- FePtAs [P-62m]: SevenNet-l3i5 (machine-learned potential) (remark: without LO-TO splitting) top zone-centre optical mode 225 cm⁻¹
- GeTiO3 [P4mm]: GGA-PBE (remark: without LO-TO splitting) top zone-centre optical mode 838 cm⁻¹
- Al5Sb4As [I-4]: PET-MAD-S 1.6+D3(BJ) (machine-learned potential) (remark: without LO-TO splitting) top zone-centre optical mode 333 cm⁻¹
- AuAgSn<sub>2</sub> [Imm2, no. 44]: PET-OMat-S (machine-learned potential) (remark: without LO-TO splitting) top zone-centre optical mode 177 cm⁻¹
- Ge3C [P-4m2]: PET-OMAD-S (machine-learned potential) (remark: without LO-TO splitting) top zone-centre optical mode 566 cm⁻¹
- hexagonal-diamond germanium [P6<sub>3</sub>/mmc, no. 194], biaxial ε<sub>∥</sub> = +3.6%, (10-10) plane: Tersoff (force field) (remark: without LO-TO splitting) top zone-centre optical mode 319 cm⁻¹; vs experiment: unstrained Ge (4-layer polytype, P63/mmc): highest zone-centre phonon 299 cm⁻¹ (powder, Raman)
- SiSn [Pmma], -0.8% biaxial strain in the (001) plane: LDA (remark: without LO-TO splitting) top zone-centre optical mode 422 cm⁻¹
- titanium(IV) sulfide [P-3m1, no. 164], biaxial ε<sub>∥</sub> = +2.4%, (0001) plane: r2SCAN+rVV10 (remark: without LO-TO splitting) top zone-centre optical mode 357 cm⁻¹
- LaCu2InO4 [C2/m], -2% biaxial strain in the (001) plane: GGA-PBE (remark: without LO-TO splitting) top zone-centre optical mode 645 cm⁻¹
- gold monochloride [P6<sub>3</sub>/mmc, no. 194]: PET-OMat-S (machine-learned potential) (remark: without LO-TO splitting) top zone-centre optical mode 109 cm⁻¹
- ordered Si<sub>0.5</sub>Ge<sub>0.125</sub>Sn<sub>0.375</sub> [Cm, no. 8]: PET-OMat-S (machine-learned potential) (remark: without LO-TO splitting) top zone-centre optical mode 400 cm⁻¹
- Pb<sub>3</sub>C<sub>2</sub>Ge [P3m1, no. 156]: PET-OMat-S (machine-learned potential) (remark: without LO-TO splitting) top zone-centre optical mode 437 cm⁻¹
- Cs<sub>2</sub>AuBr<sub>4</sub> [I4/mmm, no. 139]: SevenNet-l3i5 (machine-learned potential) (remark: without LO-TO splitting) top zone-centre optical mode 168 cm⁻¹
- CsCl-type AuLi [Pm-3m, no. 221]: PET-OMat-S (machine-learned potential) (remark: without LO-TO splitting) top zone-centre optical mode 322 cm⁻¹
- monoclinic NaOH [P21/m]: r²SCAN (remark: without LO-TO splitting) top zone-centre optical mode 3806 cm⁻¹
- AlBN<sub>2</sub> [P3m1, no. 156], at p = 16 GPa: GGA-PBEsol (remark: without LO-TO splitting) top zone-centre optical mode 1074 cm⁻¹